compound  space group  system  method  remark  result  measured
silver selenogallate  Ibam  -  r2SCAN+D3(BJ)  -  average electron effective mass 0.36 m_e  -
ordered Ba$_{0.5}$Ca$_{0.5}$HfO$_3$  P4/mmm  -  r²SCAN  -  D$_{calc}$ 7.504 g cm⁻³; average nearest-neighbor distance 2.226 Å; unit cell dimension a 5.824 Å; lattice parameter c 4.112 Å; average distance from the Hf site to its 6 nearest neighbors 2.058 Å  -
ordered PbSe$_{0.5}$Te$_{0.5}$  P4/nmm  -  rev-vdW-DF2  -  D$_{calc}$ 8.047 g cm⁻³; average nearest-neighbor distance 3.099 Å; unit cell dimension a 4.492 Å; lattice parameter c 12.70 Å; mean first-shell distance at the Pb site 3.168 Å  -
neptunyl difluoride  R$\bar{3}$m  -  rVV10  without LO-TO splitting  top zone-centre optical mode 914 cm⁻¹  -
Bi$_8$O$_8$Te$_3$S  P4/mmm  +4.5% shear strain between [110] and [001]  r²SCAN  doubtful: the gap is so narrow that the bands may be crossed or inverted  calculated VBM–CBM gap 0.11 eV  -
triclinic BeAg2GeTe3S  #1  in the BeAg2SnTe3S lattice  r2SCANh  -  calculated minimum direct energy gap 1.326 eV; median ħω of optical transitions 4.379 eV  -
RhCo$_6$  C2/m  +1.5% biaxial strain in the (001) plane, other dimensions held  r²SCAN  -  density of states N(E) averaged over approximately E$_F$ ± 0.2 eV 0.745 states/eV per atom; spin polarization near the Fermi level -59.73 %; maximum local spin moment 1.980 μ_B; strain energy per atom 6.885 meV atom⁻¹; ⟨σ$_∥$⟩ (tension positive) 6.651 GPa  -
Al3MoC4  R-3m  on the lattice of Ti3MoC4  GGA-PBEsol  -  density of states N(E) averaged over approximately E$_F$ ± 0.2 eV 0.412 states/eV per atom; shear modulus (VRH average) 93.91 GPa; Young's modulus E in the Hill approximation 244.2 GPa; second-order elastic constant C$_{11}$ 344.5 GPa; second-order elastic constant C$_{12}$ 138.7 GPa; second-order elastic constant C$_{13}$ 120.1 GPa  -
PbS  Amm2  -  rev-vdW-DF2  -  mean atomic volume 28.8 Å3/atom  PbS (Fm-3m): volume 25.98 Å³/atom (200 K, diffraction)
Cd$_4$Be$_3$S$_6$Se  R3m  -  GGA-PBEsol  -  mean atomic volume 20.4 Å3/atom  -
Mo3Nb7  C2/m  on the lattice of Ta3Nb7  r²SCAN  -  calculated VBM–CBM gap 0.00 eV  -
VMoSiGe$_3$  Cm  -  r2SCAN+SOC  -  heat of formation -0.15 eV/atom  -
Li$_2$MnCl$_4$  I$\bar{4}$2m  +1.6% biaxial strain in the (001) plane  LDA  -  maximum local spin moment 4.159 μ_B; E$_{MCA}$ (positive: easy axis, negative: easy plane) -0.001 meV atom⁻¹; MAE density (easy axis if positive) -0.006 MJ/m³; orbital moment of the most magnetic element 0.007 μ_B; strain energy per atom 0.170 meV atom⁻¹; ⟨σ$_∥$⟩ (tension positive) 0.178 GPa  -
LaFeO3  Imma  -1.6% biaxial strain in the (001) plane  GGA-PBEsol  -  calculated VBM–CBM gap 0.00 eV  -
Li$_2$CuTaSe$_2$S$_2$  Fmm2  -  GGA-PBEsol  -  average electron effective mass 0.55 m_e  -
HfSnPtTe$_6$  P3m1  -  vdW-DF3-opt2  -  heat of formation -0.43 eV/atom  -
Mn$_3$Co$_4$Si  I4/mmm  -  PET-OMat-S (machine-learned potential)  -  wavenumber of the lowest-lying optical phonon at the Brillouin zone centre (negative if imaginary) 180.9 cm⁻¹  -
ordered InTe$_{0.25}$S$_{0.75}$  C2/m  Cm order with 50% unlike pairs  PET-MAD-S 1.6 (machine-learned potential)  -  shear modulus (VRH average) 16.50 GPa; Young's modulus E in the Hill approximation 41.20 GPa; Γ-point frequency of the computational cell's topmost phonon branch 318.2 cm⁻¹; ΔE vs. Pm order -3.726 meV atom⁻¹; Voigt-Reuss-Hill Poisson ratio ν$_{VRH}$ 0.248; aggregate compressional wave velocity V$_P$ 3.063 km/s  -
C$_4$H$_6$O$_2$S$_2$  P$\bar{1}$  -  rVV10  doubtful  average electron effective mass 4.06 m_e  -
VCoGe  Pnma  -2.4% biaxial strain in the (001) plane  GGA-PBEsol  -  strain energy per atom 15.79 meV atom⁻¹; ⟨σ$_∥$⟩ (tension positive) -8.524 GPa  -
ordered Cd$_{0.2}$Zn$_{0.8}$S$_{0.4}$Se$_{0.6}$  I$\bar{4}$m2  -  HSE  -  calculated minimum direct energy gap 2.294 eV  -
Li$_3$LaAs$_2$  P$\bar{3}$m1  -  HSE  -  calculated minimum direct energy gap 1.389 eV; median ħω of optical transitions 3.844 eV  -
SrAl$_2$ZrO$_6$  R32  -  GGA-PBEsol  -  mean atomic volume 10.2 Å3/atom  -
MnPt$_7$Si$_2$  I4/mmm  -3% uniaxial strain along [001], other dimensions held  GGA-PBEsol  -  density of states N(E) averaged over approximately E$_F$ ± 0.2 eV 0.426 states/eV per atom; spin polarization near the Fermi level 11.40 %; maximum local spin moment 3.692 μ_B; strain energy per atom 15.04 meV atom⁻¹; σ$_{uniaxial}$ (tensile > 0) -10.88 GPa  -